Al2AuPd in Fm-3m by r2SCAN => cell volume per atom 15.0 A^3/atom
Mn3Cu2Zn3 in Immm by r2SCAN => cell volume per atom 13.6 A^3/atom
In7GaSe4S4 in P3m1, +1.5% biaxial strain in the (0001) plane by rev-vdW-DF2 => cell volume per atom 28.2 A^3/atom
Ru2BaGe2 in Fddd, (010) biaxial strain, ε = +1.5% by PBEsol => cell volume per atom 21.4 A^3/atom
AgCo in R-3m, at a pressure of 4 GPa by MACE-MPA-0 (machine-learned potential) => cell volume per atom 14.2 A^3/atom
V5S4 in I4/m, under uniaxial strain of -0.5% in the [001] direction by r2SCAN => cell volume per atom 14.0 A^3/atom; vs experiment: unstrained V5S4 (I4/m): volume 14.47 Å³/atom (diffraction)
CrBaPO6 in P312 by PBEsol => cell volume per atom 12.6 A^3/atom
ZnCaOS in Cmc21 by MACE-MPA-0 (machine-learned potential) => cell volume per atom 17.7 A^3/atom
AlGa4InP6 in Pmm2, under uniaxial strain of +2% in the [001] direction by GFN1-xTB (tight binding) => cell volume per atom 22.8 A^3/atom
Cu2Sc3AlO8 in R-3m by r2SCAN => cell volume per atom 11.3 A^3/atom
scheelite-type MoBaO4 in I41/a, (001) biaxial strain, ε = -3% by HSE06 => cell volume per atom 16.3 A^3/atom; vs experiment: unstrained MoBaO4 (I41/a): volume 16.67 Å³/atom (298 K, diffraction)
Al4NiCo5WTi in Pmmm by PBEsol => cell volume per atom 11.9 A^3/atom
SnSe3 in P4/nmm by PET-OMAD-S (machine-learned potential) (remark: doubtful: it relaxed to a cell whose proportions differ from the given one's by over 8%) => cell volume per atom 23.6 A^3/atom
ZnMg2O3 in I4/mmm, (100) biaxial strain, ε = +1% by rigid-ion Morse (force field) => cell volume per atom 9.5 A^3/atom
Ir7Cr in Fm-3m, (111) biaxial strain, ε = -1.5% by LDA => cell volume per atom 13.2 A^3/atom
C8H8N2O2 in C2/c by rVV10 => cell volume per atom 9.0 A^3/atom; vs experiment: volume 9.38 Å³/atom (133 K, diffraction)